DFT results

Crystal	Symmetry	System	Theory	Remark	Result	experiment
TaMoSn2S8	Pmm2	-0.5% biaxial strain in the (010) plane	r²SCAN	-	calculated band gap 0.00 eV	-
rhombohedral FePt	#166	spins ferromagnetic	GGA-PBEsol	-	net moment 1.57 μB/atom	FePt (P4/mmm): net moment = 1.7 μB/atom
Ir2NiAgAl8	C222	-	MACE-MPA-0 (machine-learned potential)	-	shear modulus (Hill average) 44.09 GPa; Young's modulus (Hill average) 119.2 GPa; Poisson's ratio (Hill average) 0.352; longitudinal speed of sound in a polycrystal 5.354 km/s; transverse speed of sound in a polycrystal 2.557 km/s; elastic Debye temperature 341.7 K	-
cubic diamond (C)	-	-3% uniaxial strain along [001]	non-SCC DFTB (tight binding)	-	lowest optical phonon at the zone centre (negative if imaginary) 1403 cm⁻¹	-
trigonal TiMoSTe3	#156	-0.75% uniaxial strain along [0001]	rev-vdW-DF2	-	energy relative to the unstrained cell 0.217 meV/atom; uniaxial stress, positive in tension -0.293 GPa	-
As2SeS2	-	two-dimensional crystal, +2% biaxial strain in its plane	RPBE	-	mean electron mass 1.20 m_e	-
orthorhombic HfMoSi2	#25	-	GGA-PBEsol	-	density of states within about 0.2 eV of the Fermi level 0.438 states/eV per atom; mean Fermi velocity 5.588 10⁵ m/s	-
La2PbS4	I-42d	+3% uniaxial strain along [110]	GGA-PBE	-	lattice constant a 8.892 Å; lattice constant c 8.744 Å; density 5.898 g/cm³; mean distance to the nearest neighbour 2.912 Å; shortest distance from Pb to its first shell of neighbours 2.986 Å; longest distance from Pb to its first shell of neighbours 3.258 Å	-
monoclinic Hf5ZrN6	#10	-	PET-MAD-S 1.6 (machine-learned potential)	-	bulk modulus 225 GPa	-
orthorhombic CaCdS2O8	#38	+1.2% uniaxial strain along [100]	GGA-PBEsol	-	mean electron mass 0.52 m_e	-
cubic ordered Al0.75In0.25P	#215	-0.5% biaxial strain in the (001) plane	GGA-PBEsol	-	calculated smallest direct gap 1.603 eV	-
orthorhombic TiBi2S6	#43	+1.5% biaxial strain in the (001) plane	GGA-PBE	doubtful	lattice constant c 20.46 Å; strain normal to the (001) plane -0.485 %	-